DFT results

Crystal	Space group	System	Theory	Remark	Result	observed
wurtzite AlN	-	-1% biaxial strain in the (0001) plane	GW (G0W0@PBE)	-	calculated direct gap Eg,dir 5.725 eV	unstrained AlN (wurtzite, P63mc): band gap 5.9 eV (300 K)
wurtzite GaAs	P6₃mc	+1.2% uniaxial strain along [0001]	MS2	without LO-TO splitting	highest-frequency Γ mode without LO–TO splitting 273 cm-1	GaAs (P63mc): highest zone-centre phonon 267 cm⁻¹ (nanostructure, Raman scattering at room temperature)
RbLaHfZrO₆	Cm	-	HSE06@PBE	-	calculated band gap 5.2 eV	-
La-Y compound LaY	R3m	-1.5% biaxial strain in the (0001) plane, other dimensions held	r2SCAN meta-GGA	-	mean nearest-neighbor separation 3.597 angstrom; min. La–1NN distance 3.608 angstrom; longest La–X distance (X = first-shell neighbor) 3.743 angstrom	-
In-Sn compound In₃Sn	Cmmm	-	PET-OMAD-S (machine-learned potential)	doubtful: it relaxed to a cell whose proportions differ from the given one's by over 8%	lowest q = 0 optical phonon frequency ν_opt (minus sign if imaginary) 35.21 cm-1	-
zincblende ZnS	-	-	DFT (PBE)	-	a 5.445 angstrom; ρ_calc 4.010 g/cm3; mean nearest-neighbor separation 2.358 angstrom; min. S–1NN distance 2.358 angstrom; longest S–X distance (X = first-shell neighbor) 2.358 angstrom	a = 5.41 Å (cubic, 300 K), density 4 g/cm³ (sphalerite, 298 K)
cubic KTaO₃	-	+0.8% biaxial strain in the (001) plane	DFT (PBE)	-	calculated direct gap Eg,dir 2.804 eV	unstrained KTaO3 (Pm-3m): smallest direct gap 4.15 eV (295 K, spectroscopic ellipsometry)
MoSeTe	-	sheet, +1.2% biaxial strain in its plane	WC	-	calculated direct gap Eg,dir 1.294 eV	-
lutetium aluminum oxide LuAlO₃	R32	-	MACE-MPA-0+D3(BJ) (machine-learned potential)	-	mean atomic volume 11 A^3/atom	-
molybdenum cobalt boride MoCo₂B₄	Immm	+3% biaxial strain in the (010) plane	vdW-DF-cx	-	mean atomic volume 8 A^3/atom	unstrained MoCo2B4 (Immm): volume 8.34 Å³/atom (diffraction)
hcp Sr	P6₃/mmc	-	r2SCAN meta-GGA	-	mean atomic volume 57 A^3/atom	Sr (Fm-3m): volume 56.32 Å³/atom (diffraction)
MgPb₂SSe₂	P3̄m1	-	DFT (PBE)	-	bulk modulus 53 GPa	-
cubic perovskite KSnI₃	Pm3̄m	at 8 GPa	DFT (PBEsol)	doubtful: the k-mesh, or the interpolation on it, may be too coarse	lowest q = 0 optical phonon frequency ν_opt (minus sign if imaginary) -44.49 cm-1	-
titanium aluminum nitride TiAl₃N₄	P4̄3m	-	LAK	-	mean density of states in a window of roughly ±0.2 eV centred on EF 0.539 states/eV per atom	-
niobium iridium silicide Nb₃IrSi₄	Pm	-	PET-OMat-S (machine-learned potential)	-	bulk modulus 187 GPa	-
copper oxide Cu₂O	Pn3̄m	-	GW (G0W0@PBE)	-	calculated band gap 1.3 eV	band gap 2.2 eV (direct)
fcc LaH₃	-	+1% uniaxial strain along [110], other dimensions held	DFT (PBE)	-	mean nearest-neighbor separation 2.411 angstrom; min. La–1NN distance 2.414 angstrom; longest La–X distance (X = first-shell neighbor) 2.426 angstrom	-
Pb2SbTaO6	Amm2	-	r2SCAN meta-GGA	-	calculated direct gap Eg,dir 1.162 eV	-
tungsten sulfide WS₂	-	sheet, -2% biaxial strain in its plane	Stillinger-Weber (force field)	-	E_strained − E_unstrained 11.54 meV atom⁻¹; average in-plane stress σ2D (+ tensile, − compressive) -3.421 N/m	-
barium lanthanum niobium sulfide Ba₂LaNbS₆	C2/m	+0.8% biaxial strain in the (001) plane	PET-OMAD-S (machine-learned potential)	-	mean atomic volume 26 A^3/atom	-
HfSiO4	Cmmm	-	GW (G0W0@PBE)	-	calculated band gap 3.7 eV	HfSiO4 (amorphous): band gap 6.0 eV
ordered Ge₀.₈₇₅Sn₀.₁₂₅	P3m1	-	PET-OMAD-S (machine-learned potential)	-	mean atomic volume 24 A^3/atom	-
manganese tin phosphide Mn₆SnP₄	P6̄m2	-	DFT (PBE)	-	magnetic moment per atom 0.7 μB per atom	-
GaAl₂BN₄	Pmm2	-	DFT-LDA	-	harmonic average of the effective mass of holes over crystal directions 0.728 mₑ	-